orthorhombic SnPbSTe in Pmn2$_1$, orthorhombic
functional: GW (G0W0@PBE)
calculated E$_g$: 0.45 eV

Cd2SSe in P3m1, +1.5% uniaxial strain along [0001]
functional: HSE06@PBE
calculated E$_g$: 1.41 eV

orthorhombic PbCaHf$_2$O$_6$ in Pmm2, orthorhombic, pressurized to 6 GPa
functional: GGA-PBEsol
calculated E$_g$: 3.36 eV

nitratine (NaNO3) in R-3c
functional: HSE06@PBE
calculated E$_g$: 5.20 eV

trigonal Ga$_2$AsBi in P3m1, trigonal, +2% uniaxial strain parallel to [1$\bar{1}$00]
functional: GGA-PBEsol
calculated E$_g$: 0.00 eV

tetragonal MnFe$_3$ in P4/mmm, tetragonal, biaxial ε$_∥$ = -2%, (110) plane
functional: rSCAN
calculated E$_g$: 0.00 eV

hexagonal ZrCo$_6$Ge$_4$Si$_2$ in P$\bar{6}$m2, hexagonal
functional: AM05
calculated E$_g$: 0.00 eV

orthorhombic InB$_4$Ge in Pmmm, orthorhombic
functional: PBEsol+SOC
calculated E$_g$: 0.00 eV

rhombohedral CdHgSeTe in R3m, rhombohedral, pressurized to 3 GPa
functional: HSE06+D3(BJ)
calculated E$_g$: 0.43 eV

PtCu3As2 in P-4m2
functional: WC
calculated E$_g$: 0.00 eV

monoclinic Ge$_3$SeTe$_2$ in C2/m, monoclinic, pressurized to 2 GPa
functional: TASK
remark: doubtful: the gap is so narrow that the bands may be crossed or inverted
calculated E$_g$: 0.04 eV

orthorhombic Ba$_3$ZrTi$_2$O$_9$ in Pmm2, orthorhombic, +2% uniaxial strain parallel to [001]
functional: HSE
calculated E$_g$: 3.68 eV

MoCo3Ge4 in R3
functional: RPBE
calculated E$_g$: 0.00 eV

trigonal Al$_2$Se$_3$ in P$\bar{3}$m1, trigonal, +1.6% uniaxial strain parallel to [1$\bar{1}$00]
functional: r2SCAN+D4
calculated E$_g$: 0.54 eV
expt.: unstrained Al2Se3 (wurtzite, P63mc): band gap 3.1 eV (298 K)

cubic PdS$_2$
functional: r2SCAN+SOC
calculated E$_g$: 0.00 eV
expt.: PdS2 (Pbca): band gap 0.7 eV

Cd5ZnS3Se3 in P3m1, +1% biaxial strain in the (0001) plane, other dimensions held
functional: r²SCAN
calculated E$_g$: 1.13 eV

tetragonal Ba$_3$SrZr$_2$Sn$_2$O$_{12}$ in I4mm, tetragonal
functional: HSE
calculated E$_g$: 4.11 eV

TiN, biaxial ε$_∥$ = +1.5%, (110) plane
functional: RPBE
calculated E$_g$: 0.00 eV
expt.: unstrained TiN (rock-salt (B1), Fm-3m): band gap 0 eV (a metal, no gap)

ZrPtS4 in P2/m
functional: GW (G0W0@PBE)
remark: doubtful: the step to a band edge, which was taken from another method's bands, may not hold here
calculated E$_g$: 1.25 eV

double perovskite Ba$_2$FeWO$_6$ in Fm$\bar{3}$m, cubic
functional: GGA-PBE
calculated E$_g$: 0.00 eV

hexagonal MgCd$_2$S$_3$ in P6$_3$mc, hexagonal, biaxial ε$_∥$ = +1%, (10$\bar{1}$0) plane
functional: DFT-LDA
calculated E$_g$: 1.22 eV

InVP₂I₂ in Pm
functional: HSE
calculated E$_g$: 0.31 eV

tetragonal HfO$_2$ in P4$_2$/mnm, tetragonal, using the WO$_2$ cell parameters
functional: GGA-PBEsol
calculated E$_g$: 2.02 eV
expt.: unstrained HfO2 (monoclinic, P21/c): band gap 6.0 eV (approximate)

Cd4ZnSeS4 in Cm, -2.4% uniaxial strain along [010]
functional: HSE06@PBE
calculated E$_g$: 1.84 eV